Computed values

Q: What does DFT (PBEsol) give for ordered W0.5Mo0.5N (P-3m1) (biaxial ε_∥ = +2.4%, (0001) plane)?
A: The atomic volume is 10.2 A^3/atom.

Task: estimate the DFT (PBEsol) result for ZrSiO4 (P4/nbm).
Answer: atomic volume 9.7 A^3/atom
Measurements on ZrSiO4 (I41/amd) find a volume of 10.93 Å³/atom (diffraction).

Q: What does r2SCAN+rVV10 give for H2NiO2 (P-3m1) (initial structure: P-3m1)?
A: The atomic volume is 7.4 A^3/atom.
Experimentally, it has a volume of 7.80 Å³/atom (293 K, diffraction).

Q: What does DFT (PBE) give for Na4RuPtSb4 (C2/m) (+0.75% uniaxial strain along [010])?
A: The atomic volume is 25.9 A^3/atom.

Task: estimate the DFT-LDA result for rhombohedral MoS2 (at p = 0.5 GPa).
Answer: atomic volume 16.7 A^3/atom
In experiments on MoS2 (R3m) at ambient pressure, the volume is 17.73 Å³/atom (diffraction).

Task: estimate the DFT (PBEsol) result for Nd2BiO2 (I4/mmm) (biaxial ε_∥ = -1%, (001) plane).
Answer: atomic volume 20.8 A^3/atom

Q: What does PET-MAD-S 1.6 (machine-learned potential) give for carobbiite (KF) (at p = 5 GPa)?
A: The atomic volume is 16.9 A^3/atom.
In experiments on KF (Fm-3m) at ambient pressure, the volume is 19.11 Å³/atom (diffraction).

Q: What does DFT (PBE) give for TaNb2P3 (Cm)?
A: The atomic volume is 16.0 A^3/atom.

Task: estimate the DFT (PBEsol) result for Mo3P (I-42m).
Answer: atomic volume 14.2 A^3/atom
When it is measured, the volume is 14.46 Å³/atom (173 K, diffraction).

Task: estimate the DFT (PBE) result for Cu3VSe2S2 (Cmm2) (biaxial ε_∥ = +1.2%, (010) plane).
Answer: atomic volume 21.6 A^3/atom

Q: What does PET-OMat-S (machine-learned potential) give for RuGe (Pm-3m) (uniaxially strained by -2.4% along [001])?
A: The atomic volume is 13.8 A^3/atom.

Task: estimate the RPBE+SOC result for ScPbSe2I (I-4m2).
Answer: atomic volume 37.0 A^3/atom

Q: What does optB86b-vdW give for Mn3Co3GaPb (P4mm)?
A: The atomic volume is 13.3 A^3/atom.

Q: What does DFT (PBE) give for Ti2YScO6 (P3m1)?
A: The atomic volume is 11.0 A^3/atom.

Task: estimate the Stillinger-Weber (force field) result for ordered CdS0.25Se0.25Te0.5 (R3m) (biaxial ε_∥ = +3%, (0001) plane).
Answer: atomic volume 31.1 A^3/atom

Q: What does DFT (PBE) give for Mg3Ir (P63/mmc)?
A: The atomic volume is 18.8 A^3/atom.
Experiment gives Mg3Ir (P63/mmc) a volume of 18.43 Å³/atom (diffraction).